Computed values

GaAg3 (space group P-6m2, #187) by rSCAN -> volume 17.0 Å³/atom
P2S (space group P2_1/m, #11) by DFT-LDA -> volume 18.5 Å³/atom
Al3GaIn4Sb8 (space group P-4m2, #115) by r²SCAN -> volume 32.1 Å³/atom
Ti5Te (space group Cmmm, #65) by SG4 -> volume 17.1 Å³/atom
strontium carbonate (space group R3m, #160), uniaxial strain ε = +1% along [1-100] by MACE-MPA-0 (machine-learned potential) -> volume 13.7 Å³/atom [experiment: unstrained SrCO3 (Pnma): volume = 12.76 Å³/atom (diffraction)]
VCs3O2S2 (space group Imm2, #44) by PET-OMat-S (machine-learned potential) -> volume 35.9 Å³/atom
CuCeOS (space group P4/nmm, #129) by r²SCAN -> volume 16.3 Å³/atom [experiment: volume = 16.06 Å³/atom (diffraction)]
ordered Hg0.5Zn0.5Te (space group R3m, #160) by Stillinger-Weber (force field) -> volume 30.9 Å³/atom
V2TaN3 (space group P4/mmm, #123) by HSE -> volume 10.8 Å³/atom
LaCoGa3 (space group I4mm) by DFT-LDA -> volume 17.9 Å³/atom
CdHgSTe (space group Pmm2), +1.6% biaxial strain in the (001) plane by r²SCAN -> volume 30.3 Å³/atom
germanium(IV) oxide (space group I4_1/amd, #141) by AM05 -> volume 10.5 Å³/atom [experiment: GeO2 (P42/mnm): volume = 9.26 Å³/atom (diffraction)]
ordered Mg0.5Zn0.5S (space group P3m1, #156), uniaxial strain ε = +3% along [1-100] by vdW-DF-cx -> volume 21.9 Å³/atom
Li2SiS3 (space group Cmc2_1, #36), at a pressure of 2 GPa by r²SCAN -> volume 18.7 Å³/atom
Sc3SiC (space group Pm-3m) by r²SCAN -> volume 17.3 Å³/atom
SrLa2AlO (space group P4/mmm) by GGA-PBEsol -> volume 25.0 Å³/atom
tolovkite (IrSbS) (space group P2_13, #198) by GGA-PBEsol -> volume 18.2 Å³/atom [experiment: IrSbS (Pca21): volume = 18.23 Å³/atom (diffraction)]
AlGaScN3 (space group I4mm, #107), at a pressure of 8 GPa by PET-OMAD-S (machine-learned potential) -> volume 9.4 Å³/atom
Lu5N4 (space group R-3m, #166) by r2SCAN+D3(BJ)-ATM -> volume 14.9 Å³/atom
KCsSe (space group P4_2/mmc, #131) by mBEEF -> volume 45.5 Å³/atom
stishovite (SiO2) (space group P42/mnm), -1% uniaxial strain along [100] by GGA-PBEsol -> volume 7.8 Å³/atom [experiment: unstrained SiO2 (P42/mnm): volume = 7.77 Å³/atom (diffraction)]
BaLi2P2 (space group I4/mmm, #139) by HSE -> volume 19.7 Å³/atom
Hf2V3Pt (space group R-3m), -0.75% uniaxial strain along [0001] by GGA-PBEsol -> volume 15.9 Å³/atom
In2CuAgS4 (space group I-42m, #121) by r²SCAN -> volume 22.8 Å³/atom